DFT results

Task: estimate the hybrid DFT (HSE06) result for CaAl2Si2-type BaMg2As2 (No. 164).
Answer: computed bandgap 1.67 eV

Task: estimate the r2SCAN, for the best-conducting or the mean polarisation result for Mg4 Sr1 (No. 139).
Answer: energy of the lowest-lying plasmon mode for the most conducting or the mean polarization 9.75 eV

Task: estimate the at 0 K, r2SCAN result for Cs2 F3 K1 O3 W1 (No. 160).
Answer: largest linear electro-optic coefficient at constant strain 1.19 pm/V, clamped (n³r)_max 4.6 pm/V and maximum clamped n³r/ε (ε along the applied field) 0.71 pm/V

Task: estimate the Boltzmann equation in r2SCAN result for strontium thioaluminate (No. 97) (temperature: 300).
Answer: average κL at room temperature (BTE, r2SCAN) 4.06 W/mK, lattice thermal conductivity along the least conductive direction at room temperature (r2SCAN) 1.94 W/mK, r2SCAN anisotropy ratio (max/min) of the lattice thermal conductivity κL at room temperature 4.3, average frequency-normalised phonon broadening at room temperature at the r2SCAN level 1.7 % and fractional contribution of intermode tunnelling to κph at room temperature from the phonon Boltzmann equation in r2SCAN 3 %

Task: estimate the DFT (r2SCAN) result for HfOS (P213).
Answer: heat of formation -2.81 eV/atom

Q: What does hybrid DFT (HSE06) give for Ge1 Hg1 Li2 Te4 (No. 82)?
A: The heat of formation is -0.55 eV/atom.

Q: What does DFT (r2SCAN) give for Ca1 S4 Sb2 (No. 166)?
A: The magnetic moment per atom is 0.00 μB per atom.

Q: What does r2SCAN, of the electrons alone, at long wavelengths give for Ba2 Cs1 La1 O4 (No. 65)?
A: The refractive index (RI) is 1.968 and the Δn is 0.025.

Task: estimate the Boltzmann equation in r2SCAN result for chalcopyrite-type ZGP (temperature: 300).
Answer: isotropic average of the lattice thermal conductivity at room temperature at the r2SCAN level 41.5 W/mK, lattice thermal conductivity along the least conductive direction at room temperature (BTE, r2SCAN) 41.42 W/mK, ratio of maximum to minimum directional lattice thermal conductivity at room temperature from the Boltzmann transport equation with the r2SCAN functional 1.00, average relative linewidth ⟨Γ/ω⟩ at room temperature from the r2SCAN phonon Boltzmann equation 0.7 % and fractional contribution of intermode tunnelling to κph at room temperature from the phonon Boltzmann equation in r2SCAN 1 %
In the lab, it shows a thermal conductivity of 36 W/(m K) (chalcopyrite, single crystal).

Q: What does PET-MAD, harmonic (on a structure that the potential relaxed and DFT didn't) give for Ca1 H6 Ir1 Zn1 (No. 216) (element: H)?
A: The lowest zone-center optical phonon frequency (MLIP, imaginary shown as negative) is 68 1/cm, the ML-potential frequency of the top Gamma-point phonon excluding the LO shift is 2071 1/cm, the lowest phonon frequency at cell-doubling wavevectors from a machine-learning potential (negative if imaginary) is 18 1/cm, the imaginary soft-mode frequency from an ML potential (most negative value, 0 if none) is 0 1/cm, the upper limit of the phonon spectrum predicted by an ML potential is 2080 1/cm and the average vibrational frequency calculated with a machine-learned force field is 786 1/cm.

Q: What does DFT (r2SCAN) give for Ca1 F6 Ga2 (No. 148)?
A: The computed bandgap is 5.78 eV.

Task: estimate the r2SCAN+rVV10 result for P2 S7 Ti1 (No. 5).
Answer: heat of formation -0.62 eV/atom

Task: estimate the DFT (r2SCAN) result for Hg2 S2 Ta1 (No. 166).
Answer: spin polarization P of the electric current (P < 0 for minority spin) 0.0 %, min. plasma freq. over all directions 1.23 eV, max. eigenvalue of the ωp tensor 3.47 eV, product of bulk resistivity and electron mean free path 21.0 10⁻¹⁶ Ω m², minimum ρλ over the transport axes 14.9 10⁻¹⁶ Ω m² and resistivity times electron mean free path along the axis where the product is largest 113.7 10⁻¹⁶ Ω m²

Q: What does r2SCAN+rVV10 give for Rb3C6H2 (No. 166)?
A: The theoretical density is 2.81 g/cm³, the energy above the lowest-energy combination of other phases is 6 meV atom⁻¹, the cohesive energy Ec is 4.99 eV/atom and the density of states at the Fermi energy is 0.18 per eV per atom.

Q: What does DFT (r2SCAN) give for Hg1 Pd3 (No. 139)?
A: The average volume per atom is 16.1 Å³ per atom.

Q: What does r2SCAN+rVV10 give for beta-Ga2Se3 (Cc)?
A: The heat of formation is -0.69 eV/atom.
Experimentally, Ga2Se3 (phase not stated) has a formation enthalpy of -406 kJ/mol.

Q: What does r2SCAN+rVV10 give for Br1 Cl1 I1 K1 (No. 12)?
A: The frequency of the lowest Γ-point optical mode is 36 1/cm and the highest zone-centre vibrational frequency including the LO shift is 241 1/cm.

Q: What does DFT (r2SCAN) give for In2 Ni3 S2 (No. 166)?
A: The computed bandgap is 0.00 eV.

Q: What does DFT (r2SCAN) give for Ca4 Cd1 O5 (No. 129)?
A: The heat of formation is -2.83 eV/atom.

Q: What does DFT (r2SCAN) give for Si3 Tc2 Y3 (No. 63)?
A: The average volume per atom is 19.7 Å³ per atom.

Q: What does r2SCAN+rVV10 give for Ba1 La2 S4 (No. 122)?
A: The theoretical density is 5.09 g/cm³, the energy above the lowest-energy combination of other phases is -12 meV atom⁻¹ and the cohesive energy Ec is 5.81 eV/atom.
Experiment gives Ba1 La2 S4 (Th3P4 type, I-43d) a density of 5.09 g/cm³ (X-ray density).

Task: estimate the hybrid DFT (HSE06) result for Ag1 F4 Li1 (No. 15).
Answer: heat of formation -1.73 eV/atom

Task: estimate the vdW-DF-cx result for rock-salt tin monotelluride (No. 225).
Answer: heat of formation -0.28 eV/atom
Experimentally, SnTe (Fm-3m) has a formation enthalpy of -0.315 eV/atom (298 K).

Task: estimate the r2SCAN+rVV10 result for P2 Sr1 Zn2 (No. 164) (remark: without LO-TO splitting).
Answer: top zone-centre optical mode 307 1/cm
In experiments on P2 Sr1 Zn2 (P-3m1), the highest zone-centre phonon is 313 cm⁻¹ (film, Raman).

Task: estimate the hybrid DFT (HSE06) result for ordered In0.25Ga0.75Se (No. 6).
Answer: computed bandgap 1.60 eV

Task: estimate the DFT (r2SCAN) result for MgHf2S4 (P2/m).
Answer: heat of formation -1.67 eV/atom

Q: What does DFT (r2SCAN) give for Cl8 Mg3 Na2 (No. 166)?
A: The static relative permittivity is 5.4.

Task: estimate the an independent-particle absorption spectrum (r2SCAN, shifted to HSE06's gap) result for caesium trifluoride (No. 140).
Answer: optical birefringence at 589 nm 0.515, n at 589 nm 1.77 and computed absorption onset relative to the band gap 0.05 eV

Q: What does hybrid DFT (HSE06) give for RbHg2TaF8 (P-31c)?
A: The computed bandgap is 5.91 eV.

Q: What does HSE06+D3 give for In2 Te6 Zn3 (No. 146)?
A: The computed Eg^dir is 1.57 eV, the theoretical density is 5.93 g/cm³ and the energy above the lowest-energy combination of other phases is 20 meV atom⁻¹.

Task: estimate the hybrid DFT (HSE06) result for NBT (No. 146).
Answer: computed bandgap 4.17 eV
When Bi0.5Na0.5TiO3 (rhombohedral perovskite, R3c) is measured, the band gap is 3.3 eV.

Q: What does r2SCAN+rVV10 give for La1 Na1 Se4 Sn1 (No. 4)?
A: The average volume per atom is 28.6 Å³ per atom.